Calculated properties

sodium fluoride (NaF) (Fm$\bar{3}$m) (on the lattice of AgF) was studied in HSE, where its computed E$_{g}$ (direct) equals 7.637 eV. As measured, unstrained NaF (Fm-3m) has a band gap of 11.5 eV.

Within PBE0@PBE, Ca$_{3}$H$_{2}$I$_{4}$ (I4/mmm) (at 1.5 GPa) is found to have a computed E$_{g}$ (direct) of 4.754 eV.

ScCu2InO4 (P-3m1) (+1% biaxial strain in the (0001) plane) was studied in GW (G0W0@PBE), where its computed E$_{g}$ (direct) equals 2.188 eV.

Within LDA, orthorhombic perovskite barium titanate (+2% biaxial strain in the (001) plane) is found to have a computed E$_{g}$ (direct) of 2.326 eV. Experiment gives unstrained BaTiO3 (P4mm) a smallest direct gap of 3.05 eV (298 K, optical absorption).

Within GFN1-xTB (tight binding), boron nitride (BN) (Fmm2) is found to have a computed E$_{g}$ (direct) of 3.854 eV. Experimentally, BN (hexagonal (layered), P63/mmc) has a smallest direct gap of 6.42 eV (film, 300 K, photocurrent excitation spectroscopy).

ZrSi$_{5}$N$_{8}$ (R$\bar{3}$m) (on the lattice of GeSi5N8) was studied in HSE, where its computed E$_{g}$ (direct) equals 2.862 eV.

SiGe (Pmma) (-3% biaxial strain in the (010) plane, other dimensions held) was studied in GGA-PBE, where its computed E$_{g}$ (direct) equals 0.434 eV.

Within GW (G0W0@PBE), CdI2-type hafnium diselenide (-0.5% biaxial strain in the (0001) plane) is found to have a computed E$_{g}$ (direct) of 2.000 eV. As measured, unstrained HfSe2 (1T, P-3m1) has a smallest direct gap of 2.02 eV (reflectivity).